First-principles data

Sr2AlNbO6 [Fm-3m] by DSH → theoretical maximum gap around the Fermi energy 5.797 eV, theoretical E_LUMO − E_HOMO 5.797 eV
In4SnO8 [C2/m], neutral In vacancy (4-fold site), 26-atom cell by hybrid DFT (HSE06) (remark: doubtful) → theoretical maximum gap around the Fermi energy 1.867 eV
LuCsTe2 [R-3m, no. 166] by optB88-vdW → theoretical maximum gap around the Fermi energy 1.378 eV, theoretical E_LUMO − E_HOMO 1.378 eV
PdCs2I2Br4 [I4/mmm, no. 139], neutral I_Br defect, 36-atom cell by DFT (PBEsol) → theoretical maximum gap around the Fermi energy 0.284 eV, theoretical E_LUMO − E_HOMO 0.284 eV
Sn3Zr2S10 [P-3m1, no. 164], neutral V_Sn defect (site 1 of 2), 45-atom cell by DD-RSH-CAM → theoretical maximum gap around the Fermi energy 0.861 eV, theoretical E_LUMO − E_HOMO 0.861 eV
Au2KRbS2 [Amm2, no. 38], As_S defect (6-fold site), 1 in 8 by HISS (remark: doubtful) → theoretical maximum gap around the Fermi energy 1.538 eV
Ca2BiAsO6 [Cmc21], Ti substituting for Bi, 1 in 4 by hybrid DFT (HSE06) → theoretical maximum gap around the Fermi energy 3.179 eV, theoretical E_LUMO − E_HOMO 3.179 eV, net spin magnetic moment per cell 1 μ_B, largest local spin magnetic moment μ_spin 0.623 μ_B
wolframite-type TaScO4 [P2/c, no. 13], Br_O defect (next to 2 Sc and 1 Ta), 1 in 16 by hybrid DFT (HSE06) → theoretical maximum gap around the Fermi energy 3.014 eV, theoretical E_LUMO − E_HOMO 1.637 eV, net spin magnetic moment per cell 1 μ_B
HfRaS3 [Amm2, no. 38], neutral S_i defect, 30-atom cell by hybrid DFT (HSE06) → theoretical maximum gap around the Fermi energy 1.242 eV, theoretical E_LUMO − E_HOMO 0.000 eV
rhombohedral silver fulminate (AgNCO) by CAM-B3LYP → theoretical maximum gap around the Fermi energy 7.335 eV, theoretical E_LUMO − E_HOMO 7.335 eV
skippenite (Bi2Se2Te) [R-3m, no. 166], Ta_Bi defect, 1 in 14 by hybrid DFT (HSE06) → theoretical maximum gap around the Fermi energy 1.328 eV [measured: undoped Bi2Se2Te (alloy, R-3m): band gap 0.25 eV (ARPES at 10-80 K)]
Ga7P6Sb [R3m, no. 160] by CAM-B3LYP → theoretical maximum gap around the Fermi energy 3.119 eV, theoretical E_LUMO − E_HOMO 3.119 eV